Computed values

rhombohedral WO<sub>2</sub> in R3m by r2SCAN+rVV10 → computed smallest direct gap 1.740 eV
Mg3SeTe2 in Imm2 by SevenNet-0 (machine-learned potential) → bulk modulus 38 GPa
monoclinic Co<sub>6</sub>PdNi in Pm, -3% biaxial strain in the (001) plane by PBEsol → net moment 1.34 μB per atom
zinc-blende AlP in F-43m, +1.6% biaxial strain in the (001) plane, other dimensions held by PBE → computed smallest direct gap 2.746 eV [experiment: unstrained AlP (zincblende, F-43m): smallest direct gap 3.58 eV (300 K)]
cubic LiPt<sub>7</sub> in Fm-3m by PBE → density of states within about 0.2 eV of the Fermi level 1.060 states/eV per atom
Cd3HgZn2Te6 in P3m1 by Stillinger-Weber (force field) → volume 31.9 Å³ per atom
cubic HfSiO<sub>4</sub> in F-43m by MACE-MPA-0 (machine-learned potential) → volume 23.4 Å³ per atom [experiment: HfSiO4 (I41/amd): volume 10.73 Å³/atom (diffraction)]
tetragonal Sr<sub>2</sub>AlNbO<sub>6</sub> in P4/mmm by r2SCAN+rVV10 (remark: doubtful) → hole mass (harmonic mean over directions) 1.270 m_e
tetragonal Hg<sub>2</sub>SSe in P-4m2 by revPBE+D3(BJ) → volume 27.5 Å³ per atom
rhombohedral B<sub>13</sub>N<sub>2</sub> in R-3m, at 16 GPa by r2SCAN+rVV10 → density of states within about 0.4 eV of the Fermi level 0.172 states/eV per atom
WMoSe2Te2 in Pm, -2% uniaxial strain along [100] by rev-vdW-DF2 → density of states within about 0.4 eV of the Fermi level 0.292 states/eV per atom, energy relative to the unstrained cell 4.556 meV/atom, uniaxial stress, positive in tension -3.077 GPa
trigonal Hf<sub>3</sub>S<sub>5</sub>Se in P3m1 by r2SCAN+rVV10 → energy of formation -1.83 eV per atom
YC2 in P6/mmm, on the lattice of YB2 by r2SCAN → density of states within about 0.2 eV of the Fermi level 0.413 states/eV per atom
hexagonal diamond Sn by PBE → volume 36.8 Å³ per atom [experiment: Sn (I41/amd): volume 27.05 Å³/atom (diffraction)]
tetragonal ScBa<sub>2</sub>NbO<sub>6</sub> in P4/mmm, +3% biaxial strain in the (001) plane by PBE → volume 14.9 Å³ per atom
Ta2NbN3 in Ima2 by r2SCAN+rVV10 → density of states within about 0.4 eV of the Fermi level 0.098 states/eV per atom
hexagonal NiBN<sub>2</sub> in P-6m2 by r2SCAN+rVV10 (remark: doubtful) → mean Fermi velocity 3.729 10⁵ m/s
trigonal HfZrSnS<sub>6</sub> in P3m1 by PET-OMat-S+D3(BJ) (machine-learned potential) → lowest optical phonon at the zone centre (negative if imaginary) 24.53 cm⁻¹
orthorhombic Ba<sub>8</sub>Sb<sub>2</sub>AsP in Amm2 by PBE → density of states within about 0.4 eV of the Fermi level 0.606 states/eV per atom
monoclinic InGa<sub>2</sub>AlSb<sub>4</sub> in Cm, at 1.5 GPa by PBEsol → lattice constant a 14.46 Å, lattice constant b 4.358 Å, lattice constant c 7.538 Å, density 5.455 g/cm³, mean distance to the nearest neighbour 2.642 Å, shortest distance from In to its first shell of neighbours 2.751 Å
CsCl-type YAu, on the lattice of YZn by PBEsol → mean distance to the nearest neighbour 3.048 Å, mean distance from the Au site to its 8 nearest neighbours 3.048 Å
CoSb6S2 in P-62m by r2SCAN → energy of formation 0.34 eV per atom
tetragonal SnSi<sub>2</sub> in I-4m2 by GFN1-xTB (tight binding) → bulk modulus 74 GPa
trigonal YLuO<sub>3</sub> in P3m1, +3% biaxial strain in the (0001) plane by PBEsol → mean electron mass 0.39 electron masses
monoclinic Cd<sub>2</sub>InAl<sub>3</sub>O<sub>8</sub> in Cm, +4.5% biaxial strain in the (001) plane by HSE06@PBE → computed band gap 2.45 eV
hexagonal NbMoCo<sub>6</sub> in P-6m2 by r2SCAN+rVV10 → density of states within about 0.2 eV of the Fermi level 0.941 states/eV per atom
WMoN2 in P-3m1 by PBE → volume 10.2 Å³ per atom
orthorhombic Ge<sub>3</sub>Si<sub>5</sub> in Pmm2, +3% biaxial strain in the (001) plane by PBEsol → volume 21.8 Å³ per atom
4H-SnS2 in P63mc by PBE+D3(BJ) → volume 22.6 Å³ per atom
MgCdNF in P3m1 by PBE → elastic constant C44 21.08 GPa, Poisson's ratio (Hill average) 0.361, longitudinal speed of sound in a polycrystal 4.698 km/s, transverse speed of sound in a polycrystal 2.190 km/s, elastic Debye temperature 290.2 K
Si2CN4 in Aea2 by PBEsol → lattice constant a 5.503 Å, lattice constant b 13.98 Å, lattice constant c 4.867 Å, density 2.203 g/cm³, mean distance to the nearest neighbour 1.496 Å, shortest distance from Si to its first shell of neighbours 1.693 Å [experiment: a = 5.44, b = 13.58, c = 4.81 Å (powder, diffraction, on the paper's own axes)]
Zr4NbO10 in Immm by PBEsol → energy of formation -3.25 eV per atom